We ran DFT-PBEsol on rhombohedral Sb (space group R-3m) ((0001)-plane biaxial strain: -0.5%) and found that its mean atomic volume is 29.7 Å3/atom. When unstrained Sb (R-3m) is measured, the volume is 30.20 Å³/atom (diffraction).
When PtNa2GeO4 (space group P-3m1) is calculated with DFT-PBEsol, the mean atomic volume is 14.2 Å3/atom.
We ran DFT-PBE on Sn6Ge3Si (space group R3m) ((0001)-plane biaxial strain: +0.8%) and found that its mean atomic volume is 31.4 Å3/atom.
We ran DFT-PBE on ZrAl2BaO6 (space group R32) (pressure: 4 GPa) and found that its mean atomic volume is 10.9 Å3/atom.
We ran PET-OMat-S (machine-learned potential) on Sn3Cu12Sb (space group Pmm2) and found that its mean atomic volume is 14.6 Å3/atom.
We ran GFN1-xTB (tight binding) on WNbS4 (space group P-6m2) ((0001)-plane biaxial strain: +1.6%) and found that its mean atomic volume is 17.3 Å3/atom.
We ran Stillinger-Weber (force field) on Hg3SeTe2 (space group P3m1) and found that its mean atomic volume is 31.8 Å3/atom.
When Ga7Sb6As (space group R3m) is calculated with PET-OMAD-S (machine-learned potential), the mean atomic volume is 27.7 Å3/atom.
When MoReS2Te2 (space group P-6m2) is calculated with PBE+D3(BJ), the mean atomic volume is 20.8 Å3/atom.
When InAgO2 (space group P3m1) is calculated with MACE-MPA-0 (machine-learned potential), the mean atomic volume is 17.2 Å3/atom. Experiment gives InAgO2 (R-3m) a volume of 14.63 Å³/atom (diffraction).
We ran GFN1-xTB (tight binding) on PtCoNi2Si4 (space group Pm) (remark: doubtful: it relaxed to a cell whose proportions differ from the given one's by over 8%) and found that its mean atomic volume is 13.9 Å3/atom.
When Al7PtTi4 (space group Pmmm) is calculated with DFT (r2SCAN), the mean atomic volume is 15.5 Å3/atom.